crystal; space group; method; remark; calculated E_g^SOC [eV]; measured
Sr2AuZn3Ge4; P-4m2; DFT (r2SCAN); -; 0.00; -
Zr5Ru6Sb; Immm; DFT (r2SCAN); -; 0.00; -
Mg8Ir2Ga; C2/m; DFT (r2SCAN); -; 0.00; -
Na2SrSn4; C2/c; hybrid DFT (HSE06); -; 0.00; -
Cu2TaS4; P-42m; r2SCAN+rVV10; -; 0.00; -
Zr6Pd5Au; C2/m; DFT (r2SCAN); -; 0.00; -
Co2Ir; P6/mmm; DFT (r2SCAN); -; 0.00; -
Li4CrW2SbO12; P1; hybrid DFT (HSE06); -; 2.74; -
Hf2NiRh5; Pbam; DFT (r2SCAN); -; 0.00; -
Rh3Ir2Pt3; Immm; DFT (r2SCAN); -; 0.00; -
Tl4HoEr3S8; R-3m; r2SCAN+rVV10; 4f levels left out; 1.47; -
TaZn2Ga; P4/mmm; DFT (r2SCAN); -; 0.00; -
Rb2Tl2Te2Se; C2/m; hybrid DFT (HSE06); -; 0.08; -
Ta5Tc3; P4/mmm; DFT (r2SCAN); -; 0.00; -
Y4Ta2Si3C3; C2/c; DFT (r2SCAN); -; 0.00; -
Pd8Au2Se; Imm2; hybrid DFT (HSE06); -; 0.00; -
Ti9SnO20; C2/m; hybrid DFT (HSE06); -; 3.44; -
InSb2Se; Cm; r2SCAN+rVV10; -; 0.00; -
SrHfSb2; R3m; hybrid DFT (HSE06); -; 0.00; -
BaAu2BiAs; P2_1/m; hybrid DFT (HSE06); -; 0.00; -
Ba4Sn3MoO12; I4/mmm; r2SCAN+U; -; 1.55; -
Zr2Ta; C2/m; DFT (r2SCAN); -; 0.00; -
AgCuHgSnTe4; I-4; r2SCAN+rVV10; -; 0.00; -
Fe2TaS3; P2_1/m; r2SCAN+rVV10; -; 0.00; -
Sc6Pt2In; Immm; DFT (r2SCAN); -; 0.00; -
PtCu2Au6; C2/m; DFT (r2SCAN); -; 0.00; -
Y4IrTe2S; P2/m; r2SCAN+rVV10; -; 0.00; -
PuSeS; P2_1/c; DFT (r2SCAN); -; 0.00; -
HfRuP; Pnma; DFT (r2SCAN); -; 0.00; HfRuP (P-62m): band gap 0 eV (a metal, no gap)
CaPtCuGe2; I-4m2; DFT (r2SCAN); -; 0.00; -
Rb4PbMg3F12; Im-3m; hybrid DFT (HSE06); -; 6.13; -
Hf2PdCu; P4/mmm; DFT (r2SCAN); -; 0.00; -